Computed values

## LiAgPdO2 (space group Imm2)
GGA-PBE results
computed bandgap energy: 0.71 eV

## Cs2AgAuO2 (space group Amm2), 2 + 2 superlattice
r²SCAN+D3(BJ) results
heat of formation: -0.88 eV/atom

## SnPbCSi (space group Pmm2), periodic 3/3 multilayer
r²SCAN+D3(BJ) results
density of electronic states g(E) within roughly 0.4 eV on either side of the Fermi level: 0.157 states/eV per atom

## Ni4Si3Ge (space group Pm)
GFN1-xTB (tight binding) results
remark: doubtful: it relaxed to a cell whose proportions differ from the given one's by over 8%
mean atomic volume: 13.8 Å³ per atom

## HfSTe, two-dimensional crystal, two monolayers stacked with a 180° twist, tellurium above tellurium
PBE+D3(BJ) results
remark: doubtful
workfunction: 4.76 eV

## ZrTaMo (space group Cmmm), periodic 1/1 multilayer
EAM (force field) results
bulk modulus B_0: 182 GPa

## BiSbSeTe2, two-dimensional crystal, bilayer, one layer rotated by 180°, Te directly above Se
PBE+D3(BJ) results
remark: doubtful
E_vac − E_VBM: 5.41 eV

## rock-salt AgCl (space group Fm-3m)
r²SCAN+D3(BJ) results
hole effective mass (harmonic mean over directions): 0.687 m₀

## NiPd (space group P4/nmm), periodic 2/2 multilayer
GGA-PBEsol results
mean atomic volume: 12.6 Å³ per atom

## PtSeTe, two-dimensional crystal, parallel bilayer, Te-on-Te stacking
PBE+D3(BJ) results
cell length a: 3.875 angstrom
average nearest-neighbor distance: 2.600 angstrom
geometric thickness (center to center of the outermost atoms): 7.714 angstrom
distance between the centres of the two layers: 5.003 angstrom

## Co3Pd (space group Imm2)
GGA-PBEsol results
mean atomic volume: 11.6 Å³ per atom

## CoNi2Cu3 (space group P3m1)
r²SCAN results
computed bandgap energy: 0.00 eV

## CsSnBrCl2 perovskite (space group P4/mmm)
RPBE results
computed bandgap energy: 0.67 eV
measured: CsSnBrCl2 (alloy, Pm-3m): band gap = 2.42 eV (diffuse reflectance)

## Cu2NiSn (space group Cmcm)
SevenNet-0 (machine-learned potential) results
mean atomic volume: 13.8 Å³ per atom
measured: Cu2NiSn (Fm-3m): volume = 13.26 Å³/atom (diffraction)

## Al2LaSbO6 (space group P4/mmm), periodic 1/1 multilayer
r²SCAN results
volumetric mass density: 6.427 g cm⁻³
average nearest-neighbor distance: 2.027 angstrom
cell length a: 3.760 angstrom
c-axis length: 7.506 angstrom
average nearest-neighbor distance around La (CN = 12): 2.665 angstrom
average nearest-neighbor distance around Sb (CN = 12): 2.649 angstrom

## cubic LaAlO3 (space group Pm-3m)
MACE-MPA-0 (machine-learned potential) results
mean atomic volume: 11.1 Å³ per atom
measured: volume = 11.11 Å³/atom (diffraction)